{"formula": "scandium indium oxide (Sc2In4O9)", "sg": "P-3c1", "xc": "r²SCAN+rVV10", "self-trapped hole level depth [eV]": 1.13, "hole self-trapping energy [eV]": 0.28}
{"formula": "LiNb8Rh23", "sg": "P4/mmm", "xc": "DFT-r2SCAN", "V/N [Å^3/atom]": 14.4}
{"formula": "ZrSiTe (zirconium silicon telluride)", "sg": "P4/nmm", "xc": "r²SCAN+rVV10", "V/N [Å^3/atom]": 22.3, "lab value": "volume = 21.66 Å³/atom (295 K, diffraction)"}
{"formula": "thulium tantalum germanide (TmTaGe)", "sg": "P4/nmm", "xc": "DFT-r2SCAN", "enthalpy of formation [eV/atom]": -0.70}
{"formula": "Sr2AuBi intermetallic", "sg": "Fm-3m", "xc": "DFT-r2SCAN", "density ρ [g cm⁻³]": 7.63, "energy relative to competing phases [meV/atom]": 38, "cohesive energy [eV/atom]": 3.30}
{"formula": "magnesium cadmium oxide (MgCd2O3)", "sg": "Cmc21", "xc": "DFT-HSE06", "V/N [Å^3/atom]": 14.6}
{"formula": "BaNpO4(OH)·H2O", "sg": "P-1", "xc": "r²SCAN+rVV10", "net magnetic moment μ [Bohr magnetons per atom]": 0.00}
{"formula": "Ce2SeS", "sg": "P4/mmm", "xc": "DFT-r2SCAN", "enthalpy of formation [eV/atom]": -2.23}